Computed values

[HSE06] HgIn2Se4 in I-4: V/N = 29.6 Å3/atom; vs measured: volume = 28.00 Å³/atom (diffraction)
[r2SCAN] B₂Ca₃N₄ in Cmce: density = 2.53 g/cm³, energy relative to competing phases = -68 meV/atom, cohesive energy = 5.56 eV per atom; vs measured: B2Ca3N4 (β, cubic, Im-3m): density = 2.511 g/cm³ (calculated from X-ray cell)
[Boltzmann equation in PET-MAD, on a structure that the potential relaxed and DFT didn't] Cs4NaThP3 in C2/m, temperature: 300: coherence (tunnelling) conductivity normalised to total κL at 300 K (BTE, MLIP force constants) = 30 %, τ_4ph⁻¹/τ_tot⁻¹ for heat-carrying phonons at T = 300 K (machine-learned potential, Boltzmann equation) = 24 %, thermal-conductivity-weighted median phonon mean free path at 300 K from the BTE with a machine-learning interatomic potential = 3.2 nm
[r2SCAN] B₂Li₃LuO₆ in P3̄: high-frequency dielectric constant = 2.87, min. optical phonon freq. (Γ point) = 110 cm⁻¹, ω_max(Γ) with LO–TO splitting = 1383 cm⁻¹, mean polar phonon frequency = 159 cm⁻¹